Calculated properties

| Compound | Space group | System | Method | Remark | Result | experiment |
|---|---|---|---|---|---|---|
| wolframite-type magnesium tungsten oxide | P2/c | +1.6% biaxial strain in the (001) plane | r2SCAN+rVV10 | - | energy relative to the unstrained structure 4.522 meV atom⁻¹; mean in-plane stress (negative in compression) 4.059 GPa | - |
| Rb₂PdF₂Br₂ | Pmm2 | - | r²SCAN | - | ε∞ (isotropic average) 2.723; orientationally averaged refractive index in the long-wavelength limit 1.650 | - |
| half-Heusler NbRhSn | - | - | PET-OMAD-S (machine-learned potential) | - | GH 68.12 GPa; polycrystalline Young's modulus (Hill) 178.0 GPa; elastic constant C11 244.9 GPa; elastic constant C12 108.0 GPa; elastic constant C44 67.89 GPa; isotropic Poisson ratio (VRH) 0.307 | - |
| In2Te3 | I41md | - | WC | - | average volume per atom 40.5 Å³ per atom | In2Te3 (F-43m): volume 35.18 Å³/atom (diffraction) |
| Mg₃TaIr₄ | P4/mmm | - | PBEsol+SOC | doubtful: it includes the strain energy of another functional's geometry | formation energy from the elements -0.50 eV per atom | - |
| ordered Hf₀.₅Zr₀.₅O₂ | Pc | - | GGA-PBEsol | - | average volume per atom 11.1 Å³ per atom | - |
| Ba6SrCa2Zn3 | Cmm2 | - | WC | - | DOS within ~0.4 eV of EF 1.195 states/eV per atom | - |
| CdSnZn₂Te₄ | I4̄ | - | r2SCAN+D3(BJ)-ATM | - | average volume per atom 33.6 Å³ per atom | - |